LDA (VWN) predicts that α-Ti in P63/mmc (-2.4% biaxial strain in the (10-10) plane) has a calculated E_g of 0.00 eV. As measured, unstrained Ti (P63/mmc) has a band gap of 0 eV (a metal, no gap).
AM05 gives tetragonal MgSc3Cu2 in #123 a mean atomic volume of 18.8 Å3/atom.
rev-vdW-DF2 gives 1T-PtS2 in #164 (external pressure of 4.5 GPa) a mean atomic volume of 16.6 Å3/atom. Measurements on PtS2 (P-3m1) at ambient pressure find a volume of 18.26 Å³/atom (diffraction).
SevenNet-0 (machine-learned potential) gives orthorhombic Sc2Ga2InN5 in #71 an E_form of -0.73 eV per atom.
DSH predicts that tetragonal MgS in #136 has a calculated E_g of 5.60 eV.
r²SCAN+SOC predicts that Ti5Pb in Cmmm has a mean atomic volume of 18.2 Å3/atom.
r2SCAN predicts that cubic YPd7 in #225 has a density of states within about 0.2 eV of the Fermi energy of 0.982 states/eV per atom.
r2SCAN predicts that cubic LiScAuTl in #216 has a directionally averaged lattice thermal conductivity κ_L at room temperature of 3.534 W m⁻¹ K⁻¹ and an average lattice thermal conductivity of the isotopically pure crystal at room temperature of 3.549 W m⁻¹ K⁻¹.
HSE06 predicts that monoclinic Pb2O3 in #14 (uniaxial [100] strain of +2%) has a calculated E_g of 1.97 eV.
PET-OMat-S (machine-learned potential) predicts that Mg2ScZrAu2Cu2 in P-4m2 has an E_form of -0.45 eV per atom.
BEEF-vdW gives InGa3P3Sb in Pm (+4.5% shear strain between [010] and [100]) a lowest ω_opt(Γ) (< 0 if imaginary) of 47.03 cm⁻¹.
vdW-DF-cx gives orthorhombic MnO in #36 ((001) in-plane biaxial strain of -3%) a net magnetic moment μ of 0.00 μB/atom.
PET-OMat-S (machine-learned potential) gives Ca2SnO4 in Pbam a mean atomic volume of 13.5 Å3/atom. When it is measured, the volume is 13.02 Å³/atom (diffraction).
r2SCAN predicts that monoclinic CaGe4O9 in #5 has a mean atomic volume of 12.1 Å3/atom.
PBEsol gives monoclinic Ca2La4CoNi3 in #8 ((001) in-plane biaxial strain of +2%) a mean atomic volume of 25.5 Å3/atom.
HSE06 gives tetragonal K5AuO2Se in #123 a D_calc of 3.251 g/cm^3, an average nearest-neighbor distance of 2.526 Å, a cell parameter a of 5.301 Å, a c-axis lattice parameter of 9.152 Å and a mean bond length between the Se site and its 12 nearest neighbours of 3.579 Å.
PBEsol predicts that tetragonal Ti2Ru3AgAl2 in #123 has a resistivity ρ at 300 K of 17.2 μΩ cm.
PET-OMat-S (machine-learned potential) predicts that orthorhombic Ru2CuAl3 in #65 (remark: without LO-TO splitting) has a top zone-centre optical mode of 381 cm⁻¹.
PBEsol predicts that orthorhombic ScHgGaAl in #47 has an E_form of -0.45 eV per atom.
PBEsol predicts that hexagonal Ca3SeC3 in #187 has a harmonic average of the effective mass of holes over crystal directions of 0.596 m₀, a polycrystalline shear modulus in the Voigt-Reuss-Hill approximation of 31.27 GPa, a Hill-averaged Young's modulus of 80.72 GPa, an elastic stiffness constant C11 of 114.7 GPa and an elastic stiffness constant C12 of 64.85 GPa.
PET-OMat-S (machine-learned potential) predicts that Cd5S2SeTe2 in R3m has an incompressibility of 42 GPa.
MACE-MPA-0 (machine-learned potential) gives orthorhombic KLaSn2O6 in #44 a lowest ω_opt(Γ) (< 0 if imaginary) of -86.92 cm⁻¹.
HSE06 gives monoclinic CaTlSbBr2Cl4 in #5 a calculated E_g of 3.66 eV.
evGW@r²SCAN gives rhombohedral SiBr3 in #148 (external pressure of 3 GPa) (remark: doubtful: the step to a band edge, which was taken from another method's bands, may not hold here) a calculated E_g (direct) of 6.933 eV.
SCAN+rVV10 predicts that tetragonal TiTaMg2 in #123 (lattice parameters set to TiTaIn2 values) has a net magnetic moment μ of 0.34 μB/atom.
GFN1-xTB (tight binding) gives tetragonal In4GaP4As in #119 an incompressibility of 67 GPa.
HSE06 gives Sn3SiO8 in C2 a calculated E_g of 4.35 eV.
r2SCAN gives Hf2CSe in R-3m a cell parameter a of 3.453 Å, a c-axis lattice parameter of 18.69 Å, a D_calc of 11.57 g/cm^3 and an average nearest-neighbor distance of 2.425 Å.
WC predicts that orthorhombic TaPd5 in #65 has an E_form of -0.42 eV per atom.
PET-OMAD-S (machine-learned potential) predicts that Ba2NiPdO6 in P-3m1 has a highest Γ-point phonon frequency of the simulation cell of 608.9 cm⁻¹.
PBEsol gives tetragonal TiZrSn2Bi2 in #99 an incompressibility of 87 GPa.
HSE06 predicts that hexagonal BaCuP in #187 has a calculated E_g of 0.61 eV.